Crystal, Space group, System, measured, Theory, Computed min. direct gap [eV]
rhombohedral KNbO3, R3m, -, -, GW (G₀W₀@LDA), 4.734
O3SrTi, "P4mm, tetragonal", -, O3SrTi (cubic perovskite): smallest direct gap 3.75 eV (Γ-Γ), PBEsol, 2.293
Al3PAs2, Imm2, -, -, LDA, 1.576
wurtzite BP, -, under 2.5 GPa pressure, "BP (F-43m): smallest direct gap 4.25 eV (film, photo- and electroreflectance)", HSE06@PBE, 3.607
Sr2ZrTiO6, Fm-3m, -, -, PBEsol0, 4.702
MgNa2O4Si, "C2221, orthorhombic", constrained to the Na2CdSiO4 lattice, -, HSE06@PBE, 4.902
Ba2O6SnZr, "P4/mmm, tetragonal", constrained to the Pb2ZrSnO6 lattice, "unstrained BaZr0.5Sn0.5O3 (alloy, Pm-3m): band gap 4.2 eV (UV-vis diffuse reflectance at room temperature)", PBEsol, 2.965
BiLiO3, "R-3c, rhombohedral", -2% biaxial strain parallel to (0001), unstrained BiLiO3 (Pccn): optical gap 1.7 eV (diffuse reflectance), PBE0@PBE, 2.355
Cl3Sb, "R-3, rhombohedral", under 1 GPa pressure, -, LDA, 2.635
ordered AlP0.5As0.5, "R3m, rhombohedral", "[1-100] axis strained by -1.5%, remaining dimensions unchanged", -, GW (G₀W₀@PBE), 2.901
SnSiC2, P63mc, -, -, r²SCAN+D3(BJ), 2.678
ordered Mg0.5Zn0.5O, "I41/amd, tetragonal", -, "Mg0.5Zn0.5O (alloy, P63mc): band gap 4.5 eV (film)", PBEsol, 3.153
wurtzite CdS, "P63mc, hexagonal", "(0001) plane strained biaxially by +1.5%, remaining dimensions unchanged", unstrained CdS (P63mc): band gap 2.42 eV (bulk), HSE06, 2.067
Al4As5Ga4P3, "Pm, monoclinic", -, -, r²SCAN+D3(BJ), 1.484
ClTl, "Fm-3m, cubic", -, "ClTl (CsCl structure, Pm-3m): smallest direct gap 3.41 eV (4.2 K, X6+ to X6-)", HSE06@PBE, 3.287
ferroelectric orthorhombic HfO2, -, -, HfO2 (phase not stated): smallest direct gap 5.9 eV, SCAN, 5.136